Computed values

[DFT-HSE06] Cd2B2O5 (cadmium pyroborate) (P-1): cell parameter a = 3.476 Å, unit-cell parameter b = 6.402 Å, lattice parameter c = 9.941 Å; vs experimental value: a = 3.449, b = 6.36, c = 9.95 Å (X-ray structure determination, on the paper's own axes)